Computed values

## L10 NiFe
WC results
net spin moment: 1.63 μ_B/atom
measured: Fe0.5Ni0.5 (alloy, Fm-3m): saturation moment per atom 1.65 μB (magnetisation)

## ordered Ge0.5Sn0.5O2 [P6_3mc]
HSEsol results
calculated electronic band gap: 4.01 eV